Simulation summary

GGA-PBEsol predicts that orthorhombic HgGeSe2 in Pmn2_1 ((001) in-plane biaxial strain of -1.2%) has an a-axis length of 3.869 Å, a cell parameter along the b axis of 4.505 Å, a c-axis lattice parameter of 10.57 Å, a calculated density of 7.771 g/cc, an average nearest-neighbor distance of 2.486 Å and a shortest Se–neighbor distance in the first coordination shell of 2.425 Å. GGA-PBE gives a sheet of TiVS4 (titanium vanadium sulfide) a N(E) within ~0.2 eV of EF of 0.551 states/eV per atom and a spin polarisation of the electronic states near the Fermi level of 16.56 %. GGA-PBE predicts that monoclinic MgCd2ZnTe4 (magnesium cadmium zinc telluride) in Cm ((001) in-plane biaxial strain of +2%) has an energy relative to the unstrained structure of 4.049 meV atom⁻¹ and a mean in-plane normal stress in the tension-positive convention of 0.953 GPa. SevenNet-l3i5+D3(BJ) (machine-learned potential) predicts that rhombohedral NbTaLiAgO6 in R3 has an elastic constant C44 of 10.19 GPa, a Poisson's ratio (Hill) of 0.372, a polycrystalline P-wave velocity of 4.227 km/s, a polycrystalline shear wave velocity of 1.911 km/s and a Debye temperature ΘD from the average sound velocity of 277.9 K. GGA-PBEsol gives CoCuSi2 in Pmc21 (+2.25% biaxial strain in the (001) plane) (remark: doubtful) an energy relative to the unstrained structure of 8.446 meV atom⁻¹. LAK predicts that cubic CSiO4 in F-43m has an atomic volume of 13 Å³/atom. PBE+D3(BJ) gives rhombohedral ZnGeN2 in R-3m (remark: without LO-TO splitting) a highest phonon wavenumber at q = 0 (without LO–TO splitting) of 623 cm⁻¹. When ZnGeN2 (Pna21) is measured, the highest zone-centre phonon is 785.9 cm⁻¹ (single crystal, polarized micro-Raman). LDA predicts that tetragonal Co2IrPd2Si5 (cobalt iridium palladium silicide) in P4mm has a N(E) within ~0.2 eV of EF of 0.547 states/eV per atom. r²SCAN gives hexagonal TaN (tantalum nitride) in P6_3/mmc ((11-20) in-plane biaxial strain of -0.5%) a perpendicular strain ε⊥ along the (11-20) normal of 0.315 %. GGA-PBEsol gives orthorhombic Mn3SeTe2 in Imm2 (same cell size and shape as Zn3SeTe2) an average nearest-neighbor distance of 2.507 Å and an average distance from the Mn site to its 4 nearest neighbors of 2.570 Å. r²SCAN predicts that monoclinic Hf2WMoN4 (hafnium tungsten molybdenum nitride) in C2/m (pressure: 4.5 GPa) has an atomic volume of 11 Å³/atom. LDA predicts that Ag5PdSn2 in Pmm2 has an atomic volume of 17 Å³/atom.